Computed values

## tetragonal Y<sub>8</sub>O<sub>8</sub>STe<sub>3</sub> in P4/mmm, no. 123, at 2 GPa
PBE0@PBE results
calculated smallest direct gap: 3.379 eV

## cubic LiAgS in F-43m, no. 216
MACE-MPA-0 (machine-learned potential) results
remark: without LO-TO splitting
highest zone-center phonon frequency: 232 cm-1

## tetradymite-type Sb2SeTe2 in R-3m, +0.75% uniaxial strain along [11-20]
B3LYP results
remark: doubtful: the step to a band edge, which was taken from another method's bands, may not hold here
calculated band gap: 0.00 eV
measured: unstrained Sb2SeTe2 (R-3m): band gap 0.34 eV (296 K, optical transmission)

## Cr4C3N in Pm-3m, on the lattice of Nb4C3N
PET-OMat-S (machine-learned potential) results
shear modulus (Hill average): 43.12 GPa
Young's modulus (Hill average): 115.5 GPa
elastic constant C11: 121.7 GPa
elastic constant C12: 118.8 GPa
elastic constant C44: 136.9 GPa

## orthorhombic GeSi<sub>15</sub> in Amm2, no. 38, ε<sub>biax</sub> = -2.4% in the (010) plane, all other strains zero
GFN1-xTB (tight binding) results
energy relative to the unstrained cell: 17.39 meV/atom
mean in-plane stress, positive in tension: -5.565 GPa

## tetragonal Li<sub>3</sub>AsTe<sub>4</sub> in I-42m, no. 121
PBE results
formation energy: -0.47 eV/atom

## monoclinic Cu<sub>2</sub>Ga<sub>2</sub>S<sub>3</sub>Se in C2, no. 5
MS2 results
remark: doubtful: it includes the strain energy of another functional's geometry
formation energy: -0.52 eV/atom

## γ-cuprous iodide, sphalerite-type input structure
PBE+D3(BJ) results
lattice constant a: 5.971 Å
density: 5.942 g/cm³
mean distance to the nearest neighbour: 2.585 Å
shortest distance from Cu to another atom: 2.585 Å
measured: a = 6.051 Å (marshite, sphalerite type, 299 K, X-ray diffraction), density 5.6 g/cm³